Calculated properties

We ran DFT-r2SCAN on a neutral Li-on-Pb antisite in Li2MgPb (P63/mmc) (24-atom cell) and found that its mean outward shift of the defect site's first shell of neighbours is 0.015 Å and its largest shift of a host atom is 0.090 Å.

We ran DFT-r2SCAN on the (010) face of lead tin sulfide Pb4SnS5 (#71) (5.8 Å thick layer) and found that its calculated smallest direct gap is 1.785 eV.

We ran HSE06@PBE on a (100)-oriented GeSiO4 surface (#31) (4.2 Å thick layer) and found that its electron affinity is 6.68 eV.

We ran DFT (LDA) on CdPSe3 (#148) and found that its calculated band gap is 1.19 eV. Experiment gives it a band gap of 2.29 eV.

We ran r²SCAN+D3(BJ) on the (100) face of silicon carbide (SiC) (#12) (19.9 Å thick layer) and found that its electron affinity is 3.49 eV. When SiC (6H, P63mc) is measured, the electron affinity is 3.3 eV.

We ran DFT-HSE06 on a 2D sheet of scandium(III) telluride (Sc2Te3) (#166) (thickness of 3 layers) and found that its electron affinity is 4.60 eV.

We ran DFT-r2SCAN on the (10-10) face of thallium pyrovanadate (Tl4V2O7) (#164) (15.8 Å thick layer) and found that its electron affinity is 3.08 eV.

When a La atom occupying a Ba lattice site (La_Ba) (site 1 of 2) in barium strontium titanium oxide Ba2SrTi3O9 (#38) (sublattice concentration 1/4) is calculated with DFT-PBEsol, the substitution energy is -1.39 eV.

We ran DFT-PBEsol on a 2D sheet of gallium(II) sulfide (GaS) and found that its electron affinity is 3.80 eV.

We ran DFT-PBEsol on a neutral Si vacancy in Co2ZrSi2 (I4/mmm) (25-atom cell) and found that its density of states within about 0.4 eV of the Fermi level is 0.726 states/eV per atom.

When the (0001) face of gray antimony (Sb) (11.1 Å thick layer) is calculated with DFT-PBEsol, the mean distance to the nearest neighbour is 2.923 Å, the distance between the film's outermost nuclei is 8.917 Å and the shortest distance between two atoms is 2.918 Å.

We ran DFT-r2SCAN on a sheet of Sb2AsPO8 (remark: doubtful) and found that its electron affinity is 2.67 eV.

We ran DFT-r2SCAN on the (0001) surface of C40 CrSi2 (P6222) (8.4 Å film) and found that its surface energy is 2.00 J/m².

When TlBiS2 (R-3m) is calculated with PBE0@PBE, the calculated widest gap near the Fermi level is 1.728 eV and the calculated gap between filled and empty levels is 1.728 eV. Experimentally, TlBiS2 (R-3m) has a band gap of 0.4 eV.

When the (100) face of aluminum niobate (AlNbO4) (#65) (9.5 Å thick layer) is calculated with DFT-PBE, the calculated band gap is 0.00 eV.

When the (110) face of MnFeNi2 intermetallic (#47) (6.0 Å thick layer) is calculated with DFT (LDA) (remark: not the ground state), the density of states within about 0.2 eV of the Fermi level is 1.319 states/eV per atom, the spin polarisation near the Fermi level is -12.37 % and the largest spin moment on one atom is 3.441 μB.

We ran PBE+D3(BJ) on a 2D sheet of tungsten molybdenum telluride WMoTe4 (#12) (1 monolayer) and found that its electron affinity is 3.58 eV.

We ran DFT-PBEsol on the (101) face of gadolinium oxyselenide (Gd2O2Se) (#139) (7.3 Å thick layer) and found that its electron affinity is 2.38 eV.

We ran DFT-HSE06 on a (10-10)-oriented hexagonal indium nitride surface (9.3 Å thick layer) and found that its calculated smallest direct gap is 0.990 eV. Experiment gives bulk InN (wurtzite, P63mc) a band gap of 0.7 eV (298 K, approximate).

When the cesium yttrium silver fluoride Cs2YAgF6 (#225) is calculated with DFT-PBE, the energy of formation is -2.96 eV per atom.

We ran DFT-PBE on a Cl atom occupying a Br lattice site (Cl_Br) in Cs2SnBr2I4 (#139) (sublattice concentration 1/8) and found that its lattice constant a is 8.370 Å, its lattice constant c is 11.75 Å, its mean distance from the doped site to its nearest neighbour is 2.505 Å and its change in volume per atom is -0.353 %.

We ran MACE-MPA-0 (machine-learned potential) on Li4SnGe3N4O4 (#1) and found that its transverse speed of sound in a polycrystal is 3.494 km/s and its elastic Debye temperature is 503.9 K.

When WMo3S5Se3 (Cm) is calculated with rev-vdW-DF2, the calculated widest gap near the Fermi level is 0.718 eV and the calculated gap between filled and empty levels is 0.718 eV.

When fcc silver is calculated with DFT-PBE, the mean Fermi velocity is 14.32 10⁵ m/s.